Formula & Symmetry & Case & Theory & Remark & Result & expt. \\
\hline
NbW$_{3}$MoC$_{5}$ (niobium tungsten molybdenum carbide) & P3m1, no. 156 & - & WC & - & calculated band-gap energy 0.0 eV & - \\
KNa3Te2 & P-4m2 & - & r2SCAN & - & calculated density 2.825 g cm⁻³; mean distance to the closest neighbouring atom 3.236 Å; lattice constant a 5.325 Å; c-axis length 7.532 Å; average nearest-neighbor distance at the 8-coordinate Te site 3.263 Å & - \\
ordered Sn$_{0.4}$Ge$_{0.6}$S$_{0.4}$Se$_{0.6}$ & R3m, no. 160 & -1.5% uniaxial strain along [0001] & r2SCAN & - & calculated band-gap energy 0.2 eV & - \\
ordered Cd$_{0.25}$Zn$_{0.75}$S & Amm2, no. 38 & -0.8% biaxial strain in the (001) plane & MS1 & - & volume per atom 21 Å3/atom & - \\
ScPO$_{4}$ (scandium phosphate) & Cmmm, no. 65 & - & PBEsol & - & heat of formation -2.5 eV per atom & - \\
V-Cu-Ni compound VCuNi & P$\bar{6}$m2, no. 187 & - & PET-OMat-S (machine-learned potential) & without LO-TO splitting & highest Γ-point phonon frequency 258 cm-1 & - \\
L12 PtFe$_{3}$ & - & +2.4% biaxial strain in the (110) plane, other dimensions held & r2SCAN+rVV10 & - & total magnetic moment per atom 2.4 Bohr magnetons per atom & unstrained PtFe3 (Cu3Au (L1_2) type, ordered, Pm-3m): saturation moment per atom 2.2 μB (extrapolated to 0 K, magnetization) \\
ordered Sr$_{0.5}$Ca$_{1.5}$Pt$_{2}$Ga & C2, no. 5 & - & PBEsol & - & heat of formation -0.9 eV per atom & - \\
MgSc$_{2}$HfO$_{6}$ (magnesium scandium hafnium oxide) & R3, no. 146 & - & PBEsol & doubtful & directionally averaged hole effective mass (harmonic mean) 1.351 m0 & - \\
CsVTe3 & C2221 & - & PET-OMat-S (machine-learned potential) & - & Hill-averaged shear modulus G$_{H}$ 7.84 GPa; Hill-averaged Young's modulus 19.59 GPa; ν$_{VRH}$ 0.249; speed of sound (longitudinal, polycrystalline) 2.153 km/s; transverse acoustic velocity v$_{T}$ in polycrystalline form 1.244 km/s; Debye temperature from elastic constants 123.2 K & - \\
Sr4Bi2O & I4/mmm & - & MACE-MPA-0 (machine-learned potential) & - & volume per atom 32 Å3/atom & - \\
Pt-Sn-Pb compound Pt$_{3}$Sn$_{2}$Pb & R32, no. 155 & - & PBEsol & - & heat of formation -0.5 eV per atom & - \\
ordered LaAgZn$_{0.5}$Hg$_{0.5}$Ga$_{2}$ & C222, no. 21 & - & MACE-MPA-0 (machine-learned potential) & - & transverse acoustic velocity v$_{T}$ in polycrystalline form 2.004 km/s; Debye temperature from elastic constants 239.5 K & - \\
ScO$_{2}$ (scandium dioxide) & Immm, no. 71 & - & r2SCAN & - & volume per atom 11 Å3/atom & - \\
AlB2-type scandium diboride & P6/mmm, no. 191 & - & PBEsol & - & elastic stiffness coefficient c$_{33}$ 382.0 GPa; elastic stiffness coefficient c$_{44}$ 195.3 GPa; ν$_{VRH}$ 0.123; speed of sound (longitudinal, polycrystalline) 11.21 km/s; transverse acoustic velocity v$_{T}$ in polycrystalline form 7.351 km/s; Debye temperature from elastic constants 1118 K & Debye temperature 790 K (calorimetric) \\
CaRh$_{2}$O$_{6}$ (calcium rhodium oxide) & P$\bar{3}$1m, no. 162 & - & PBEsol & - & frequency of the lowest Γ-point optical mode (negative values denote imaginary frequencies) 151.0 cm-1 & - \\
Ti-Fe-Zn compound Ti$_{3}$Fe$_{2}$Zn & P4/mmm, no. 123 & at 5 GPa & rMS-RPBEl & - & density of states within about 0.2 eV of the Fermi energy 0.346 states/eV per atom & - \\
Ag2Si & Immm & - & LDA & without LO-TO splitting & highest Γ-point phonon frequency 179 cm-1 & - \\
LaYTa$_{2}$O$_{8}$ (lanthanum yttrium tantalum oxide) & P2, no. 3 & -1.2% biaxial strain in the (001) plane & r2SCAN+D3(BJ) & - & calculated direct band gap 4.772 eV & - \\
ordered K$_{0.5}$Na$_{0.5}$GeH$_{3}$ & Pm, no. 6 & - & PBEsol & - & volume per atom 15 Å3/atom & - \\
Lu2SiSe & R-3m & - & PET-OMAD-S (machine-learned potential) & - & frequency of the lowest Γ-point optical mode (negative values denote imaginary frequencies) 88.44 cm-1 & - \\
BaSnS3 & C2/m & - & PBEsol & - & CBM effective mass 0.76 m0 & - \\
Sr-Ni-Au-Zn compound Sr$_{2}$Ni$_{3}$AuZn$_{4}$ & Amm2, no. 38 & - & MACE-MPA-0 (machine-learned potential) & - & Hill-averaged shear modulus G$_{H}$ 23.79 GPa; Hill-averaged Young's modulus 63.63 GPa; highest Gamma-point phonon wavenumber of the calculated cell 197.3 cm-1; mixing energy relative to SrAu$_{2}$Zn$_{2}$ and SrNi$_{2}$Zn$_{2}$ in the I4/mmm structure -7.857 meV/atom; ν$_{VRH}$ 0.338; speed of sound (longitudinal, polycrystalline) 3.719 km/s & - \\
NaAlI$_{4}$ (sodium tetraiodoaluminate) & I$\bar{4}$, no. 82 & on the lattice of CuAlI4 & LDA & without LO-TO splitting & highest Γ-point phonon frequency 348 cm-1 & - \\
BaCuAs$_{2}$ (barium copper arsenide) & Cmcm, no. 63 & -1.5% biaxial strain in the (001) plane, other dimensions held & r2SCAN & - & mean distance to the closest neighbouring atom 2.714 Å; min. Cu–1NN distance 2.509 Å; longest Cu–neighbour distance in the first coordination sphere 2.555 Å & - \\
CuO & F-43m & -1.2% uniaxial strain along [110] & PBEsol & - & volume per atom 11 Å3/atom & unstrained CuO (C2/c): volume 10.11 Å³/atom (diffraction) \\
TaZnLaCaO$_{6}$ & Cm, no. 8 & - & PBEsol & - & Hill-averaged shear modulus G$_{H}$ 55.05 GPa; Hill-averaged Young's modulus 147.6 GPa; ν$_{VRH}$ 0.341; speed of sound (longitudinal, polycrystalline) 5.691 km/s; transverse acoustic velocity v$_{T}$ in polycrystalline form 2.798 km/s & - \\
Rb$_{2}$InBiBr$_{6}$ (rubidium indium bismuth bromide) & R3, no. 146 & - & CAM-B3LYP & - & calculated band-gap energy 5.1 eV & - \\
CdI2-type tin diselenide & - & +3% biaxial strain in the (0001) plane, other dimensions held & GW (G0W0@HSE06) & - & calculated band-gap energy 1.4 eV & unstrained SnSe2 (1T layered hexagonal (trigonal), P-3m1): band gap 1.0 eV (optical absorption) \\
TaW2Ru & F-43m & - & PBEsol & - & heat of formation 0.0 eV per atom & - \\
In$_{2}$Zn$_{2}$NiPdNb$_{2}$ & P$\bar{4}$m2, no. 115 & - & BEEF-vdW & - & density of states within about 0.2 eV of the Fermi energy 0.865 states/eV per atom & - \\
Ta-V-Sn compound TaV$_{3}$Sn$_{4}$ & Amm2, no. 38 & - & r2SCAN & - & avg. distance from Ta to its 13 NNs 2.924 Å & - \\